Simulation summary

Within DFT-r2SCAN, Ga3AlP3Sb (space group Amm2) is found to have a cell volume per atom of 22.4 Å3/atom.
Within DFT-r2SCAN, SnAl4Ga2La4Ge (space group Imm2) is found to have a cell volume per atom of 25.0 Å3/atom.
Ti6ZrHf2CN2 (space group Cm) was studied in PET-OMat-S (machine-learned potential), where its cell volume per atom equals 15.2 Å3/atom.
TeSeO6 (space group R-3) was studied in DFT-r2SCAN, where its cell volume per atom equals 10.4 Å3/atom.
VBi2SbO8 (space group I-4) (pressurized to 10 GPa) was studied in DFT-r2SCAN, where its cell volume per atom equals 12.4 Å3/atom.
Within r²SCAN+D3(BJ), Si4GeC3 (space group P-43m) is found to have a cell volume per atom of 12.6 Å3/atom.
CoPSe (space group P213) was studied in HSEsol+SOC, where its cell volume per atom equals 13.9 Å3/atom.
PbSe2 (space group Pa-3) (+1.2% biaxial strain in the (111) plane) was studied in DFT-HSE06, where its cell volume per atom equals 31.8 Å3/atom.
Within rVV10, ZnBeI3Br (space group P1) is found to have a cell volume per atom of 34.3 Å3/atom.
Within PET-OMAD-S (machine-learned potential), Cu2ZnSnSe4 (space group I-42m) (+1% biaxial strain in the (110) plane) is found to have a cell volume per atom of 22.9 Å3/atom. In the lab, unstrained Cu2ZnSnSe4 (I-42m) shows a volume of 22.93 Å³/atom (diffraction).
RbTlSe (space group R3m) was studied in DFT-r2SCAN, where its cell volume per atom equals 37.7 Å3/atom.
Al2SiS (space group I-42d) was studied in PET-MAD-S 1.6 (machine-learned potential), where its cell volume per atom equals 21.6 Å3/atom.
V2Mo (space group Fd-3m) was studied in mBEEF, where its cell volume per atom equals 14.1 Å3/atom.
Sc2ZrInN (space group P4/mmm) was studied in MACE-MPA-0 (machine-learned potential), where its cell volume per atom equals 18.0 Å3/atom.
ZnCdMgO3 (space group P3m1) (pressurized to 15 GPa) was studied in WC, where its cell volume per atom equals 11.9 Å3/atom.
HgNa2Te (space group Fm-3m) was studied in PET-OMat-S (machine-learned potential), where its cell volume per atom equals 28.2 Å3/atom.
Within WC, Bi2S2Se (space group Immm) is found to have a cell volume per atom of 30.5 Å3/atom.
Within DFT-PBEsol, BaSe3 (barium triselenide) (space group P-42_1m) (uniaxial strain ε = +3.6% along [100]) is found to have a cell volume per atom of 27.2 Å3/atom. Experimentally, unstrained BaSe3 (P-421m) has a volume of 28.15 Å³/atom (diffraction).
BaCa2P2 (space group P-3m1) was studied in DFT (LDA), where its cell volume per atom equals 28.9 Å3/atom.
Mg2Cd3S5 (space group R3m) (at 2 GPa) was studied in rev-vdW-DF2, where its cell volume per atom equals 23.6 Å3/atom.
Within r²SCAN+D3(BJ), PtNa2I6 (space group R-3) (uniaxial strain ε = +3% along [11-20]) is found to have a cell volume per atom of 35.3 Å3/atom.
Within DFT-HSE06, MnP-type zirconium monotelluride (space group Pnma) is found to have a cell volume per atom of 24.2 Å3/atom. Measurements on it find a volume of 24.20 Å³/atom (293 K, diffraction).
MgNi2CoC (space group P4/mmm) was studied in rVV10, where its cell volume per atom equals 11.2 Å3/atom.
Ta2TiC2 (space group Immm) was studied in r²SCAN+D3(BJ), where its cell volume per atom equals 12.6 Å3/atom.
Within DFT-PBEsol, Hf3Fe2Ni (space group P4/mmm) (+3% uniaxial strain along [100]) is found to have a cell volume per atom of 15.2 Å3/atom.
Within DFT-PBEsol, GaAlP2 (space group Pmn2_1) is found to have a cell volume per atom of 21.4 Å3/atom.
HgZn2SSe2 (space group P3m1) was studied in DFT-r2SCAN, where its cell volume per atom equals 23.7 Å3/atom.
Within DFT-r2SCAN, GaIn4Sb3Te3 (space group Pmm2) is found to have a cell volume per atom of 35.1 Å3/atom.
Within Stillinger-Weber (force field), Zn2SSe (space group Pmn2_1) is found to have a cell volume per atom of 21.4 Å3/atom.
Within DFT-PBEsol, HfZnO3 (space group R-3) is found to have a cell volume per atom of 11.4 Å3/atom.
Within DFT-PBEsol, Ta2Nb2Co (space group I4/mmm) (remark: doubtful: it relaxed to a cell whose proportions differ from the given one's by over 8%) is found to have a cell volume per atom of 16.0 Å3/atom.
Na2ThSb2 (space group P-3m1) was studied in DFT-HSE06, where its cell volume per atom equals 31.5 Å3/atom.